Computed values

NaAlTe2 (space group I-42d) by DFT-HSE06 → volume per atom 34.0 Å³/atom
Sr2NiFeO6 (space group P4/mmm) by DFT-r2SCAN → volume per atom 11.0 Å³/atom
cubic cesium cadmium chloride (space group Pm-3m) by r²SCAN+rVV10 → volume per atom 28.4 Å³/atom [experiment: volume 28.12 Å³/atom (diffraction)]
LaBe2Si2 (space group I4/mmm) by DFT-r2SCAN → volume per atom 16.1 Å³/atom
CrOs (space group Pm-3m) by DFT-r2SCAN → volume per atom 13.4 Å³/atom
Lu2Cr3O12 (space group R32), no spin by r²SCAN+U → volume per atom 18.8 Å³/atom
LiAlSi2O6 (space group P2_12_12) by DFT-r2SCAN → volume per atom 12.8 Å³/atom [experiment: LiAlSi2O6 (C2/c): volume 9.74 Å³/atom (diffraction)]
Cs2Np2F13 (space group P-3) by DFT-r2SCAN → volume per atom 19.4 Å³/atom
LuFe4Ge2 (space group Pnnm) by DFT-r2SCAN → volume per atom 14.6 Å³/atom
indium oxychloride (space group Pmmn) by optB86b-vdW → volume per atom 19.8 Å³/atom
TiWCo2Si2 (space group I-42d), no spin by DFT-r2SCAN → volume per atom 13.9 Å³/atom
CuNiTe2O8 (space group P2_1/c) by DFT-HSE06 → volume per atom 11.2 Å³/atom
YZnSi (space group P6_3/mmc) by DFT-r2SCAN → volume per atom 19.5 Å³/atom
Li2Ni2Tc2O7 (space group C2/m) by r²SCAN+U → volume per atom 9.9 Å³/atom
orthorhombic cesium dihydrogen arsenate by DFT-PBE → volume per atom 16.9 Å³/atom [experiment: volume 15.72 Å³/atom (diffraction)]
calcium metaborate(II) by DFT-r2SCAN → volume per atom 10.3 Å³/atom [experiment: volume 10.35 Å³/atom (diffraction)]
Sr5Ta4O15 (space group P-3c1) by r²SCANh → volume per atom 13.3 Å³/atom
NaFe2O3 (space group C2/m) by r²SCAN+U → volume per atom 10.6 Å³/atom [experiment: NaFe2O3 (P-3m1): volume 10.42 Å³/atom (diffraction)]
ordered ThSe0.5S1.5 (space group Pmc2_1) by DFT-r2SCAN → volume per atom 23.3 Å³/atom
Mn2TeO6 (space group P42/mnm) by r²SCAN+U → volume per atom 11.0 Å³/atom
ZrCuAl (space group Imma) by DFT-PBEsol → volume per atom 15.9 Å³/atom
LiPd2H2 (space group I4/mmm) by DFT-r2SCAN → volume per atom 9.7 Å³/atom
KGaSi2O6 (space group C2) by DFT-r2SCAN → volume per atom 15.4 Å³/atom
AgCdF5 (space group C2/c) by DFT-r2SCAN → volume per atom 15.3 Å³/atom